We ran r2SCAN+rVV10 on Pd2GeS4 (P4/nmm) and found that its formation energy is -0.30 eV/atom.

When NaClO4 (Cmcm) is calculated with GGA-PBE, the volume is 15.4 Å³/atom. When it is measured, the volume is 13.58 Å³/atom (diffraction).

When Cu2Na3SiP3 (C2/m) is calculated with r2SCAN+rVV10, the magnetic moment is 0.00 μB/atom.

When YCuOS (P4/nmm) is calculated with HSE06 hybrid DFT, the calculated band gap is 2.72 eV.

When YC2O4Br3 (C2/m) is calculated with r2SCAN+rVV10, the magnetic moment is 0.00 μB/atom.

We ran r2SCAN meta-GGA on MnIr2Ga4 (R-3m) and found that its calculated band gap is 0.00 eV.

We ran HSE06 hybrid DFT on K2BiScTe4 (P2/m) and found that its calculated band gap is 2.12 eV.

When KSnO2F (P4/mmm) is calculated with HSE06 hybrid DFT, the calculated least direct gap is 2.60 eV.

When lutetium silver fluoride (LuAgF4) (I4/mcm) is calculated with HSE06 with spin-orbit coupling, the excess of the least direct gap over the band gap by HSE06 with spin-orbit coupling is 0.27 eV and the narrowing of HSE06's band gap by spin-orbit coupling is 0.05 eV.

We ran r2SCAN meta-GGA on scandium manganese rhodium boride (Sc2MnRh5B2) (P4/mbm) and found that its formation energy is -0.86 eV/atom.

When NbSeBr (R3m) is calculated with r2SCAN meta-GGA, the formation energy is -1.10 eV/atom.

When lanthanum gold oxide (LaAuO) (Pnma) is calculated with r2SCAN+rVV10, the magnetic moment is 0.00 μB/atom.

When Au3O5C (P-1) is calculated with r2SCAN+rVV10, the density is 9.04 g/cm³, the energy above competing phases is 65 meV/atom and the cohesive energy is 4.20 eV/atom.

When barium lutetium fluoride (BaLu2F8) (C2/m) is calculated with GGA-PBE, the magnetic moment is 0.00 μB/atom.

We ran r2SCAN+rVV10 on PbCuO2 (Imma) and found that its density is 9.02 g/cm³ and its cohesive energy is 4.25 eV/atom.

We ran r2SCAN meta-GGA on demicheleite-(I) (BiSI) (Pnma) and found that its electronic permittivity by r2SCAN is 8.69.

We ran r2SCAN+rVV10 on Li6NBr3 (Fm-3m) and found that its volume is 17.7 Å³/atom. Experiment gives it a volume of 17.59 Å³/atom (diffraction).

We ran r2SCAN+rVV10 on intermetallic Na2BaSn (P6_3/mmc) and found that its calculated band gap is 0.00 eV.

We ran r2SCAN meta-GGA on the (131) surface of intermetallic ScMgIn (Cmmm) and found that its work function is 3.98 eV.

When intermetallic ZrMn6Fe2Sn4 (P6/mmm) is calculated with r2SCAN meta-GGA, the largest atomic moment is 3.61 μB, the magnetisation is 1.36 T, the size of the spin polarisation at Fermi level is 11 % and the lead of parallel spins over the best other order is 4 meV per magnetic atom.

When VCoSiO5 (Cc) is calculated with r2SCAN+U, the formation energy is -2.39 eV/atom.

We ran r2SCAN+rVV10 on thallium lutetium magnesium sulfide (TlLuMg3S5) (P2/m) and found that its formation energy is -1.66 eV/atom.

We ran r2SCAN+rVV10 on CsTlCl3 (Fm-3m) and found that its bulk modulus is 23 GPa.

When potassium copper zirconium sulfide (KCuZrS3) (Cmcm) is calculated with HSE06 hybrid DFT, the calculated least direct gap is 1.51 eV. In experiments on KCuZrS3 (Cmcm), the band gap is 1.4 eV (powder, diffuse reflectance).